Calculated properties

hexagonal indium gallium aluminum oxide (In2GaAlO6) (space group P-6m2) by PBE+D3(BJ) => B0 173 GPa
monoclinic manganese zinc oxide (MnZn5O6) (space group Cm) by MACE-MPA-0 (machine-learned potential) (remark: not the ground state) => B0 127 GPa
monoclinic calcium titanium manganese silicide (CaTiMn4Si4) (space group C2/m) by PET-OMat-S (machine-learned potential) => B0 129 GPa
cubic intermetallic PdFe3 (space group Fm-3m) by PET-OMat-S (machine-learned potential) => B0 166 GPa
tetragonal sodium tantalum niobium oxide (Na2TaNbO6) (space group P4/mmm) by SevenNet-0 (machine-learned potential) => B0 187 GPa
cubic Sr2TiGeO6 (space group Fm-3m) by r2SCAN => B0 194 GPa
hexagonal octalithium stannate (Li8SnO6) (space group P63cm) by LDA => B0 82 GPa
Si3P4 (space group P31c) by PBEsol => B0 65 GPa
sphalerite zinc telluride by PBE => B0 45 GPa [measured: bulk modulus = 51 GPa (cubic ZnS type, mean cation polyhedral modulus, equals crystal's by symmetry)]
rhombohedral lithium vanadium niobium oxide (Li2VNbO6) (space group R-3) by SevenNet-0 (machine-learned potential) => B0 126 GPa
rhombohedral lead lanthanum iridium oxide (Pb2LaIrO6) (space group R-3) by MACE-MPA-0 (machine-learned potential) => B0 80 GPa
hcp palladium (space group P63/mmc) by PBE => B0 166 GPa [measured: Pd (phase not stated): bulk modulus = 191.7 GPa (single crystal, 260 K, from cubic single-crystal elastic constants)]
tetragonal magnesium tin selenide (MgSnSe2) (space group P4/mmm) by PBE => B0 53 GPa
monoclinic Nb3AsP2 (space group C2) by PET-OMAD-S (machine-learned potential) => B0 170 GPa
CsCl-type ruthenium aluminide by LDA => B0 232 GPa [measured: bulk modulus = 208 GPa]
tetragonal cesium rubidium fluoride (CsRbF2) (space group P4/mmm) by PET-MAD-S 1.6 (machine-learned potential) => B0 26 GPa
fcc iridium by LDA => B0 405 GPa [measured: bulk modulus = 357 GPa]
rhombohedral intermetallic PtAgCu3 (space group R3m) by EAM (force field) => B0 125 GPa
PbHgSeTe (space group P63mc) by PET-OMAD-S+D3(BJ) (machine-learned potential) => B0 25 GPa
hexagonal H4PF (space group P63mc) by PBEsol => B0 3 GPa
trigonal BaAlSiH (space group P3m1) by vdW-DF-cx => B0 51 GPa
hexagonal tantalum phosphide (Ta5P6) (space group P63/mcm) by PET-OMAD-S (machine-learned potential) => B0 106 GPa
tetragonal copper gallium telluride (CuGaTe2) (space group I41/amd) by PBEsol => B0 70 GPa [measured: CuGaTe2 (chalcopyrite, I-42d): bulk modulus = 44 GPa]
monoclinic copper gallium tungsten oxide (CuGaW2O8) (space group P2) by PET-OMat-S (machine-learned potential) => B0 150 GPa
NaLaSn2O6 (space group P4/mmm) by PBEsol => B0 160 GPa
trigonal tantalum tungsten molybdenum nitride (TaWMo2N4) (space group P3m1) by PET-OMat-S (machine-learned potential) => B0 347 GPa
face-centered cubic aluminum by PW91 => B0 75 GPa [measured: bulk modulus = 75.5 GPa (293 K, 99.99% purity)]
rock-salt TiN (space group Fm-3m) by PBE => B0 280 GPa [measured: bulk modulus = 318 GPa (rock-salt)]
monoclinic tantalum tin selenide (TaSnSe4) (space group P2/m) by rev-vdW-DF2 => B0 33 GPa
face-centered cubic cobalt by r2SCAN => B0 216 GPa [measured: bulk modulus = 182 GPa (300 K)]
B2 WMo (space group Pm-3m) by PBE => B0 283 GPa
orthorhombic intermetallic FeRhNi2 (space group Pmm2) by MACE-MPA-0 (machine-learned potential) => B0 206 GPa